Calculated properties

N3 Nb2 Ta1 (11-20) in #187, 4.4 Å film / DFT-PBEsol / average nearest-neighbor distance 2.090 Å / separation of the film's two opposite outermost atomic planes 2.762 Å / minimum distance between any two atoms 2.034 Å
Mg2CdZn3Te6 in P3m1 / DFT-PBEsol / calculated maximum gap around the Fermi energy 0.985 eV / calculated electronic gap between occupied and empty levels 0.985 eV
Ca4SiBr4 in P-43m / DFT (LDA) / effective mass of electrons 0.16 m0
Fe1 Pd1 (11-20) in #166, 8.2 Å film / DFT-PBE (remark: doubtful) / spin polarization P close to the Fermi level -66.28 %
Ag3 Pd1, film with its surfaces parallel to the (100) planes, about 10 Å thick, with Cd for the outermost Pd / DFT-PBEsol / electronic density of states near the Fermi level (within about 0.2 eV) 0.348 states/eV per atom
Fe1 S4 Ti2 (0 0 1) in #12, 5.0 Å film / DFT-PBE (remark: doubtful) / workfunction 5.17 eV
MnP-type WP (0 0 1) in #62, 12.5 Å film / DFT-PBEsol / workfunction 4.90 eV
Ga2NP in P3m1, (11-20) surface, 7.0 Å film / PW91 (remark: doubtful: it includes the strain energy of another functional's geometry) / specific surface energy 0.34 J/m^2
Bi3 O4 Sc1 Se2 in #38 / DFT-r2SCAN (remark: doubtful: it includes the strain energy of another functional's geometry) / heat of formation -1.58 eV atom⁻¹
Al1 Ga4 P5 in #82 / PBE+D3 / effective mass of electrons 0.33 m0
Al1 Li1 in #141, neutral Al vacancy defect, under -0.75% of biaxial strain in the (001) plane, 32-atom cell / DFT (LDA) (remark: doubtful: the k-mesh, or the interpolation on it, may be too coarse) / electronic density of states near the Fermi level (within about 0.4 eV) 0.180 states/eV per atom
Hf1 O4 Ti1 (1 0 0) in #4, 9.7 Å film / DFT-PBEsol / average nearest-neighbor distance 1.946 Å / separation of the film's two opposite outermost atomic planes 9.078 Å / minimum distance between any two atoms 1.780 Å
MgCdAsCl in P3m1, (11-20) surface, 4.4 Å film / DFT-r2SCAN / specific surface energy 0.27 J/m^2
Si1 Ti2 Zn1 in #47 / AM05 / electronic density of states near the Fermi level (within about 0.4 eV) 0.749 states/eV per atom
hcp Al in P63/mmc, (10-10) surface, 19.7 Å film / DFT-PBEsol / electronic density of states near the Fermi level (within about 0.4 eV) 0.421 states/eV per atom
Ge1 O7 Si1 Y2 in #8, neutral Si vacancy defect, 55-atom cell, from the pure elements / r2SCAN+D3(BJ) (remark: doubtful: it includes the strain energy of another functional's geometry) / ΔEf 16.07 eV
In1 N4 Sc3 (1 0 0) in #139, 4.5 Å film / SevenNet-0+D3(BJ) (machine-learned potential) / specific surface energy 1.43 J/m^2
γ-GaSe, 2D form, 2 layers / HSE06@PBE / calculated bandgap energy 2.23 eV; vs measured: GaSe (R3m): band gap 2.3 eV (film, doped, 3 layers, 77 K, Scanning tunnelling spectroscopy)
B2CS in R3m, (11-20) surface, 8.7 Å film / HSE06@PBE / ionization potential (IP) 5.16 eV
delta-TiH2 in #225 / DFT-r2SCAN / electronic density of states near the Fermi level (within about 0.4 eV) 0.452 states/eV per atom
Ni2 Pd3 Pt1 Si3 (0 1 0) in #38, 15.9 Å film / DFT-PBEsol / average nearest-neighbor distance 2.342 Å / separation of the film's two opposite outermost atomic planes 14.65 Å / minimum distance between any two atoms 2.271 Å
Mo1 S4 Sn1 in #187, under -2% of biaxial strain in the (0001) plane / PBE0 / calculated maximum gap around the Fermi energy 1.593 eV / calculated electronic gap between occupied and empty levels 1.593 eV
Ruddlesden–Popper Sr3Ir2O7 in #68, neutral Ir vacancy defect, 48-atom cell / r2SCAN+rVV10 (remark: doubtful) / electronic density of states near the Fermi level (within about 0.4 eV) 0.591 states/eV per atom
Co3 Mn1 (1 1 0) in #123, 5.9 Å film / DFT-PBEsol / electronic density of states near the Fermi level (within about 0.2 eV) 1.167 states/eV per atom / spin polarization P close to the Fermi level -43.58 % / largest atomic spin magnetic moment 3.373 μB
Hf3Ge2 in P4/mbm, neutral N interstitial, 30-atom cell / DFT-PBEsol / electronic density of states near the Fermi level (within about 0.4 eV) 0.492 states/eV per atom
Mn2ZnAl in P4/mmm, (110) surface, 3.9 Å film / PET-OMat-S (machine-learned potential) / specific surface energy 1.64 J/m^2
spinel CdAl2Se4, neutral Cd vacancy defect, 28-atom cell, from the pure elements / DFT-PBE / ΔEf 2.76 eV
CaF2-type CoSi2 (1 1 0), 7.5 Å film / DFT (LDA) / workfunction 5.16 eV; vs measured: CoSi2 (Fm-3m): work function 4.77 eV (photoemission in ultrahigh vacuum)
ScAlIn2O6 in Cm / DFT-PBEsol / mh* (harmonic average over directions) 3.280 m0
N3 Sc2 Y1 (10-10) in #164, 8.5 Å film / DFT-PBE (remark: doubtful: it includes the strain energy of another functional's geometry) / specific surface energy 2.95 J/m^2
Co1 Cu1 Si2, film with its surfaces parallel to the (010) planes, about 12 Å thick (on the ordered crystal's own axes), with Pd for the outermost Cu / DFT (LDA) / electronic density of states near the Fermi level (within about 0.2 eV) 0.422 states/eV per atom
Mo1 S2 Se2 W1 in #156, neutral S vacancy defect (next to 3 Mo), 24-atom cell / PBE+D3(BJ) / mean outward relaxation of the nearest neighbours around the defect -0.027 Å / max. displacement of host atoms 0.035 Å